Computed values

1. ZnGaSbTe (Pmn2₁): hybrid DFT (HSE06) computed Eg (direct) 1.49 eV
2. SiO2 (Fd-3m): r2SCAN0 computed Eg (direct) 8.28 eV, crystal density 2.00 g/cm3 [observed: density = 2.2 g/cm³ (β-cristobalite); SiO2 (P42/mnm): optical gap = 8.75 eV (single crystal, 290 K, optical absorption threshold)]
3. Ni₂PdO₄ (Cmmm): r2SCAN+U computed Eg (direct) 2.11 eV
4. Cs₂AgNbSe₄ (Fddd): DFT (PBE) computed Eg (direct) 1.73 eV
5. LiAlTe2 (I-42d): HSEsol computed Eg (direct) 2.96 eV, crystal density 4.11 g/cm3
6. NaCa₂Ta₃O₁₀ (I4̄m2): hybrid DFT (HSE06) computed Eg (direct) 4.16 eV
7. Li₄TiO₄ (P4̄3m): hybrid DFT (HSE06) computed Eg (direct) 6.48 eV, crystal density 2.74 g/cm3, formation energy ΔEcp relative to the most competing phases 90 meV per atom
8. KMg₄As₂P (R3̄m): hybrid DFT (HSE06) computed Eg (direct) 1.58 eV
9. LuOBr (P4/nmm): hybrid DFT (HSE06) computed Eg (direct) 5.69 eV, crystal density 6.87 g/cm3, formation energy ΔEcp relative to the most competing phases 15 meV per atom
10. CuAlSnS₄ (Cmcm): hybrid DFT (HSE06) computed Eg (direct) 0.25 eV
11. BaSn₂S₄ (Ama2): hybrid DFT (HSE06) computed Eg (direct) 2.54 eV
12. LiYZrO₄ (Pmc2₁): hybrid DFT (HSE06) computed Eg (direct) 5.71 eV